DFT results

tetragonal Ge$_2$SiC in P$\bar{4}$m2, at 12 GPa
functional: SOGGA11
density of electronic states g(E) within roughly 0.2 eV on either side of the Fermi level: 0.098 states/eV per atom

ε-InSe in P-6m2, at 4 GPa
functional: HSEsol
theoretical minimum direct band gap: 1.190 eV
measured: InSe (P-6m2) at ambient pressure: band gap = 1.31 eV (4 K, near-band-edge photoluminescence peak)

orthorhombic YCuSnSe$_3$ in Ama2
functional: DFT-PBEsol
formation energy from the elements: -0.97 eV per atom

orthorhombic AuCa in Cmcm
functional: DFT-PBEsol
mean atomic volume: 27.3 A^3/atom